Simulation summary

With vdW-DF, we obtain for monoclinic Ge1 Ni1 Pt3 Si3 [Pm] (at p = 5 GPa) an average DOS within approximately ±0.2 eV of the Fermi level of 0.266 states/eV per atom.

Calculations on Cu3Au-type PtNi3 with PW91 yield a net magnetization of 0.6 μB per atom. When it is measured, the saturation moment per atom is 0.415 μB (Cu3Au type, 0 K, ordered state).

Calculations on orthorhombic Si4 Ta1 Ti1 W2 [Pmm2] with rVV10 yield a theoretical bandgap of 0.0 eV.

With DFT-PBEsol, we obtain for monoclinic Al4 As3 Sb1 [Cm] (biaxial ε∥ = +3%, (010) plane) (remark: without LO-TO splitting) an ω_max(Γ) of 340 cm⁻¹.

Calculations on hexagonal Al2 S1 Se1 [P-6m2] ((0001) biaxial strain, ε∥ = -2.25%, ε⊥ = 0) with DFT-HSE06 yield a theoretical bandgap of 1.9 eV.

With PET-MAD-S 1.6 (machine-learned potential), we obtain for rock-salt calcium monotelluride (uniaxially strained by -1% along [001]) a ΔE vs. the undeformed cell of 0.864 meV atom⁻¹ and a stress along the uniaxial loading direction (positive for tension) of -0.879 GPa.

With MACE-MPA-0 (machine-learned potential), we obtain for NaBiH6 [R-3] (+1.5% biaxial strain in the (0001) plane) a V/N of 15 A^3/atom.

Calculations on hexagonal aluminium nitride (AlN) [P-6m2] with rev-vdW-DF2 (remark: without LO-TO splitting) yield an ω_max(Γ) of 847 cm⁻¹. In the lab, AlN (F-43m) shows a highest zone-centre phonon of 646 cm⁻¹ (film, infrared spectroscopic ellipsometry).

Calculations on La3MnBr3 [Pm-3m] with PET-OMat-S (machine-learned potential) (remark: not the ground state) yield a GH of 20.20 GPa, a Young's modulus (Voigt–Reuss–Hill average) of 51.99 GPa, an elastic modulus C11 of 87.62 GPa, an elastic modulus C12 of 17.18 GPa, an elastic modulus C44 of 13.67 GPa and a νH of 0.287.

With PET-OMAD-S+D3(BJ) (machine-learned potential), we obtain for trigonal Mg3 Se1 Te2 [P3m1] an enthalpy of formation of -0.9 eV per atom.

With DFT-PBE, we obtain for orthorhombic Al1 Mo1 W1 [Imm2] (at p = 8 GPa) an a of 2.671 Å, a unit-cell edge length b of 4.228 Å, a length of lattice vector c of 8.074 Å, a calculated density of 11.17 g cm⁻³, a mean nearest-neighbour distance of 2.650 Å and a smallest first-neighbour distance of molybdenum of 2.639 Å.

With DFT-PBE, we obtain for tetragonal Li3 Mn1 [P4/mmm] an enthalpy of formation of 0.3 eV per atom.